Computed values

HSE predicts that CaMnBr6 (C2) has a maximum site-projected spin moment of 3.580 μ_B. GGA-PBEsol gives monoclinic Nb$_{4}$Co$_{3}$Ir$_{5}$ (P2/m) (remark: doubtful) a maximum site-projected spin moment of 0.702 μ_B. r2SCAN+SOC gives MnGa2S4 (I-4) (-3% biaxial strain in the (001) plane) a maximum site-projected spin moment of 4.362 μ_B and a max. abs. orbital moment on a single atom of 0.001 μ_B. r²SCAN predicts that orthorhombic copper metagermanate (Pmma) (uniaxially strained by -0.5% along [010]) (remark: not the ground state) has a maximum site-projected spin moment of 0.687 μ_B. v2-sregTM predicts that cubic Ba$_{2}$RuAlO$_{6}$ (Fm$\bar{3}$m) (+3% shear deformation between [110] and [001]) (remark: not the ground state) has a maximum site-projected spin moment of 1.827 μ_B. r²SCAN gives Ba2Er2O5 (C2/m) (+0.75% biaxial strain in the (010) plane) a maximum site-projected spin moment of 2.927 μ_B. r²SCAN predicts that double perovskite barium manganese tungstate (remark: not the ground state) has a maximum site-projected spin moment of 4.361 μ_B. Measurements on Ba2MnWO6 (Fm-3m) find an ordered moment of 4.5 μB (cubic double perovskite, for Mn, 2 K, neutron powder diffraction). DFT-LDA predicts that cubic NiCu$_{3}$ (Pm$\bar{3}$m) (constrained to the NiPt$_{3}$ lattice) has a maximum site-projected spin moment of 0.000 μ_B. DFT-LDA gives rhombohedral NaFeO$_{3}$ (R$\bar{3}$c) (remark: not the ground state) a maximum site-projected spin moment of 1.937 μ_B. PBEsol+SOC predicts that AuO2F6 (P-1) has a maximum site-projected spin moment of 0.435 μ_B and a max. abs. orbital moment on a single atom of 0.002 μ_B. rVV10 predicts that trigonal ZrVBr$_{6}$ (P$\bar{3}$1m) has a maximum site-projected spin moment of 2.384 μ_B. optB88-vdW gives dinickel orthosilicate spinel a maximum site-projected spin moment of 1.558 μ_B. As measured, Ni2SiO4 (Pnma) has an ordered moment of 2.08 μB (for Ni, 2 K, neutron powder diffraction).